Simulation summary

| formula | space group | case | method | remark | result | experiment |
|---|---|---|---|---|---|---|
| BiInSb2S6 | Cm | - | r2SCAN+D3(BJ) | - | volume 25 Å3/atom | - |
| Ti4Ru | R-3m | - | LDA | - | volume 15 Å3/atom | - |
| hcp iron | - | sheared by +0.75% between the [0001] and [1-100] axes | vdW-DF2 | - | wavenumber of the lowest-lying optical phonon at the Brillouin zone centre (negative if imaginary) 216.0 cm⁻¹ | - |
| PbZn4Te5 | Imm2 | - | HSE06 | - | calculated energy band gap 1.7 eV | - |
| Ti3Cu2 | I4/mmm | P = 8 GPa | PET-OMAD-S (machine-learned potential) | - | volume 14 Å3/atom | - |
| Ga5P2As2Sb | R3m | (10-10) biaxial strain, ε∥ = +1%, ε⊥ = 0 | PET-OMAD-S (machine-learned potential) | without LO-TO splitting | highest Γ-point phonon frequency 343 cm⁻¹ | - |
| MgCd2Te3 | Cmc21 | -1.5% [001] uniaxial strain | r²SCAN | - | calculated energy band gap 1.9 eV | - |
| Mg6GaSn | Amm2 | - | r2SCAN+SOC | - | volume 22 Å3/atom | - |
| Ba2Au3Si | Pmm2 | - | PET-MAD-S 1.6 (machine-learned potential) | - | G_VRH 23.99 GPa; VRH Young's modulus 62.72 GPa; νH 0.307; longitudinal sound velocity vl (polycrystalline) 3.115 km/s; transverse elastic wave velocity in the polycrystal 1.644 km/s; ΘD (elastic) 180.5 K | - |
| CsRbBi2S4 | C2 | sheared by +2.4% between the [100] and [010] axes | HSE06 | - | mean distance to the closest neighbouring atom 2.756 Å; d_min(Cs–first shell) 3.462 Å; maximum first-shell Cs–neighbour separation r_max 3.534 Å | - |
| TaPt2 | Immm | - | MACE-MPA-0 (machine-learned potential) | doubtful: it relaxed to a cell whose proportions differ from the given one's by over 8% | volume 16 Å3/atom | TaPt2 (Cmcm): volume 15.90 Å³/atom (diffraction) |
| AlInAsBi | Pmm2 | - | r²SCAN | - | wavenumber of the lowest-lying optical phonon at the Brillouin zone centre (negative if imaginary) 48.27 cm⁻¹ | - |
| Cd3PFI2 | Pm | - | DSH | - | calculated Eg (direct) 2.308 eV | - |
| Cu2SbTe | Amm2 | - | rev-vdW-DF2 | - | E_f 0.1 eV atom⁻¹ | - |
| Rb2NbMnF6 | Fm-3m | - | PBEsol+DMFT | - | highest long-lived on-site d-electron moment in the paramagnetic (PM) phase 4.925 μB; largest instantaneous d-electron local moment 4.932 μB | - |
| TiGaAl | P4/nmm | - | LAK | - | electronic density of states near the Fermi level (within about 0.2 eV) 0.489 states/eV per atom | - |